DFT-PBE gives a neutral Si-on-Pt antisite in PtPdSi2 (space group Pmn21) (under +1.6% of biaxial strain in the (001) plane (on the ordered crystal's own axes), 32-atom cell) an electronic DOS in a window of about ±0.4 eV centered on the Fermi energy of 0.288 states/eV per atom.

DFT-PBE gives the (110) surface of cubic K3Sb (space group Fm-3m) (5.9 Å film) (remark: doubtful: it includes the strain energy of another functional's geometry) a surface energy of 0.19 J/m2.

PBE+D3(BJ) gives the tantalum selenide TaSe2 (space group P63/mmc) an a-axis lattice constant of 3.424 Å and a lattice parameter c of 12.68 Å. Experimentally, TaSe2 (P63/mmc) has a = 3.437, c = 12.8 Å (powder XRD).

HSE06@PBE predicts that an ultrathin sheet of FeOCl-type ZrNBr (1-layer-thick film) has an ionization energy of 7.05 eV.

MACE-MPA-0 (machine-learned potential) gives the nickel zinc sulfide NiZnS4 (space group P21/c) a lowest optical phonon frequency at Γ (imaginary shown as negative) of 86.11 cm-1.

DFT-PBEsol gives Sc2In3AlN6 (space group C2/m) an average volume per atom of 11.5 A^3/atom.

PET-OMat-S (machine-learned potential) predicts that Hf3P2S3 (space group P-62m) has an average volume per atom of 19.6 A^3/atom.

vdW-DF-C09 predicts that the (111) face of iridium silicide IrSi2 (space group Fm-3m) (13.1 Å thick) has a work function φ of 5.00 eV.

DFT-PBE gives the (11-20) face of Ba2PCl (space group R-3m) (4.6 Å thick) (remark: doubtful: it includes the strain energy of another functional's geometry) a surface energy of 0.53 J/m2.

MACE-MPA-0 (machine-learned potential) predicts that the barium strontium hafnium oxide BaSrHf2O6 (space group Cmmm) has an elastic Debye temperature θ_D of 471.3 K.

DFT-PBEsol predicts that the (111) face of bcc K (7.6 Å thick) (remark: doubtful: the k-mesh, or the interpolation on it, may be too coarse) has an electronic DOS in a window of about ±0.2 eV centered on the Fermi energy of 0.891 states/eV per atom.

DFT-PBEsol predicts that the (11-20) face of AgAl3 intermetallic (space group P-6m2) (13.0 Å thick) (remark: doubtful) has an electronic DOS in a window of about ±0.2 eV centered on the Fermi energy of 0.468 states/eV per atom.